crystal, symmetry, case, theory, remark, result, observed
Fe4GaAl3, "I4/mmm, #139", -, r²SCAN, -, largest atomic moment 2.38 μB; magnetisation 0.00 T; size of the spin polarisation at Fermi level 0.00 %, -
Sr2CuO4, "I4/mmm, #139", -, r²SCAN, -, net moment 0.00 μB per atom, -
Ir2ZnB2, I4/mmm, -, r²SCAN, -, calculated band gap 0.00 eV, -
MnCoGa2, "P4/mmm, #123", -, r²SCAN, -, net moment 0.65 μB per atom, "MnCoGa2 (Fm-3m): saturation moment per atom 0.335 μB (5 K, magnetometry)"
HfVAs, "Pnma, #62", -, r²SCAN, the magnetic order is undecided, net moment 0.00 μB per atom, -
SrSnS3, Pnma, face: (1 0 1), a search for surface states (r2SCAN+rVV10), -, calculated gap at the face 0.82 eV, -
HgCd3S4, "P-43m, #215", aluminum interstitial, "the study of a defect (r2SCAN+rVV10, against HSE06's band edges)", -, "defect's formation energy in mid-gap, under the growth that favours it 1.17 eV; interstitial's formation energy in mid-gap, from its element -1.36 eV", -
Zn2Al2O5, "R3m, #160", -, r²SCAN, -, volume 10.2 Å³ per atom, -
Au6InAl2, I4/mmm, -, r2SCAN+rVV10, -, shear modulus 19 GPa; Young's modulus 56 GPa, -
Mg31AuC48, "Cm, #8", -, r²SCAN, -, bulk modulus 114 GPa, -
La2Pd4GaGe3, "P4mm, #99", (001) surface, r²SCAN, "on the La side of (001), next to La", energy of H2S's fragments side by side in r2SCAN -2.16 eV, -
K16SnSi7Se8S16, Cm, -, r2SCAN+rVV10, -, density 2.55 g/cm³; energy above competing phases 15 meV/atom; cohesive energy 3.78 eV/atom, -
Fe3Ir, Fm-3m, (111) surface, r²SCAN, -, surface energy 2.59 J/m², -
Zr2NiAl3, "R-3m, #166", -, r²SCAN, -, largest atomic moment 0.43 μB; magnetisation 0.00 T; size of the spin polarisation at Fermi level 0.00 %; lead of parallel spins over the best other order -10 meV per magnetic atom, -
Mn2TiS6, P-3m1, -, r2SCAN+rVV10, the magnetic order is undecided, largest atomic moment 3.02 μB; magnetisation 0.42 T; lead of parallel spins over the best other order 0.0 meV per magnetic atom, -
Mg6Pt, "Cmcm, #63", (221) surface, r²SCAN, -, surface energy 0.91 J/m², -
ZrAgZn, "P6_3/mmc, #194", (11-24) surface, r²SCAN, -, surface energy 1.50 J/m², -
LaAu3, "P6_3/mmc, #194", (10-10) surface, r²SCAN, "on (10−10), N next to La, H to Au and La", barrier to splitting adsorbed NH3 in r2SCAN 1.42 eV; barrier to splitting gaseous NH3 in r2SCAN 0.58 eV; transition-state energy for splitting NH3 in r2SCAN 0.576 eV, -
Cs2Li2P2Se6, "P2_1/c, #14", -, HSE, -, calculated band gap 2.82 eV, -
InGa4Sb5, "R3m, #160", substitutional chromium on the indium site, "the study of a defect (r2SCAN+rVV10, against HSE06's band edges)", -, "defect's formation energy in mid-gap, under the growth that favours it 0.99 eV", -
Na4WO5, "P-1, #2", -, HSE, -, calculated band gap 5.06 eV, -
CuMg7In8F40, "P-1, #2", -, r²SCAN, -, density 4.33 g/cm³; energy above competing phases 24 meV/atom; cohesive energy 4.37 eV/atom, -
NbSbO4, Pna21, -, r²SCAN, -, depth of the self-trapped electron's level 1.02 eV; electron self-trapping energy 0.37 eV; depth of the level of an electron self-trapped on Nb 1.02 eV, -
V2O3(SeO4)2, "C2/c, #15", (11-1) surface, r²SCAN, -, semilocal electron affinity 6.74 eV; semilocal ionisation energy 9.17 eV, -
OsVTe3, P21/m, (301) surface, r2SCAN+rVV10, -, surface energy 0.29 J/m², -
Y6In3O2, "I4/mmm, #139", -, r2SCAN+rVV10, -, energy of formation -1.51 eV per atom, -
Ni2PtGa, "P4/mmm, #123", "neutral nickel vacancy, Ni-rich", r²SCAN, -, defect formation energy 1.24 eV, -
barium thiocyanate, "C2/c, #15", -, HSEsol, -, volume 21.2 Å³ per atom, volume 21.29 Å³/atom (diffraction)
In31TcTe16Se32, "Cm, #8", (20-1) surface, r2SCAN+rVV10, -, surface energy 0.48 J/m², -
tetragonal dibarium magnesium disilicate, -, -, HSE, -, volume 15.2 Å³ per atom, -
Co2Al3, "I4/mmm, #139", -, r²SCAN, -, mean energy of a set of vacancies 1.25 eV, -
HfZr5Si4, P4/m, (211) surface, r²SCAN, -, adsorption energy of whole H2O in r2SCAN -1.30 eV, -